Calculated properties

Si: the Si(001) surface with 1 P and 1 H added, and 3 Si removed, structure 6f2cbb
functional: our DFT code (PBEsol)
E − E<sub>start</sub>: -1.23 eV

delafossite copper tantalum nitride (#166)
functional: HSE06
calculated band-gap energy: 1.53 eV
expt.: band gap 1.5 eV (delafossite, powder, diffuse reflectance)

ScSeCl(0 0 1) surface (#59)
functional: r²SCAN+rVV10
ionization potential (IP): 6.34 eV

Ac<sub>2</sub>PtAs (#166)
functional: r2SCAN
ΔH<sub>f</sub>: -1.42 eV atom⁻¹

Sc<sub>2</sub>Os (#139)
functional: PBE
volumetric mass density: 7.63 g/cm³
cohesive energy E<sub>c</sub>: 5.94 eV atom⁻¹
N(E<sub>F</sub>): 0.35 per eV per atom

Sn in a dilute Ag–Sn alloy at 425 °C and −1.5 GPa
functional: PBEsol
remark: positive pressure is hydrostatic tension
binding energy of the vacancy–solute complex: 0.187 eV
solute–vacancy exchange barrier: 0.511 eV
effective attempt frequency: 2.06 THz

LiCuNb<sub>2</sub>S<sub>4</sub> (#166)
functional: r2SCAN
ΔH<sub>f</sub>: -1.17 eV atom⁻¹

potassium germanium chloride (#33)
functional: HSE06
calculated band-gap energy: 3.46 eV

CsTl<sub>2</sub>I<sub>3</sub> (#71)
functional: r²SCAN+rVV10
atomic volume: 47.5 Å^3/atom

BaPH (P21/m)
functional: r²SCAN+rVV10
atomic volume: 24.5 Å^3/atom

V2Si2O9 (P-3m1)
functional: r2SCAN
magnetization M: 0.00 μ_B/atom

CuGaO<sub>2</sub> doped to 10^20 cm⁻³ with magnesium, grown at 1100 °C in 10^−2 bar of hydrogen with anion and copper shares of 1 and 0.5 respectively, and subsequently annealed at 775 °C
functional: our DFT code (r²SCAN)
remark: hydrogen from H2 or its compound with the anion, whichever gives it the lower chemical potential
decimal logarithm of the compensation charge density in cm⁻³: 16.18

Tl<sub>2</sub>B<sub>3</sub>N<sub>3</sub>S (#150)
functional: r²SCAN+rVV10
volumetric mass density: 5.24 g/cm³
cohesive energy E<sub>c</sub>: 5.60 eV atom⁻¹

KPbBiF6 (Cmcm)
functional: r2SCAN
atomic volume: 16.7 Å^3/atom

Ca<sub>6</sub>MoH<sub>12</sub> (#148)
functional: r²SCAN+rVV10
volumetric mass density: 2.43 g/cm³
cohesive energy E<sub>c</sub>: 2.96 eV atom⁻¹
N(E<sub>F</sub>): 0.105 per eV per atom

Ru: the Ru(0001) surface with 1 C and 3 O added, structure fdfefa
functional: our DFT code (PBEsol)
E − E<sub>start</sub>: -0.14 eV

CuI, doped with 10^16.5 cm⁻³ Zn, grown at 350 °C with anion share 0.7
functional: VASP (PBEsol with hybrid band edges)
log₁₀ of the free-hole density n<sub>h</sub> in cm⁻³: 19.07
acceptor depth: 0.150 eV

Hg<sub>3</sub>In<sub>3</sub>As<sub>4</sub>Se<sub>2</sub> (#115)
functional: PBE
ΔH<sub>f</sub>: -0.14 eV atom⁻¹

V<sub>3</sub>B<sub>5</sub>As(0001) surface (#164)
functional: r2SCAN
surface energy per unit area: 0.04 J m⁻²

VCoB<sub>3</sub> (#63)
functional: r2SCAN
volumetric mass density: 6.14 g/cm³
energy relative to competing phases: -4 meV/atom
cohesive energy E<sub>c</sub>: 6.19 eV atom⁻¹
N(E<sub>F</sub>): 0.34 per eV per atom

dimerized H<sub>2</sub>N–Si(O)(O)–Si–PH<sub>2</sub> surface strained by −0.5%
functional: Quantum ESPRESSO (PBE, equivalent core)
ΔE<sub>B</sub>(Si 2p) of the left atom: 2.70 eV
right-atom Si 2p BE shift: 0.44 eV

Ba5Ge3H (I4/mcm)
functional: r²SCAN+rVV10
ΔH<sub>f</sub>: -0.68 eV atom⁻¹

B2 IrAl(2 1 0) surface (#221)
functional: r2SCAN
surface energy per unit area: 2.39 J m⁻²

Al<sub>15</sub>Ga<sub>15</sub>In<sub>6</sub>N<sub>36</sub>:Cd
functional: HSE06 with charge correction, and PBE+U band edges corrected to HSE06
emission energy: 2.21 eV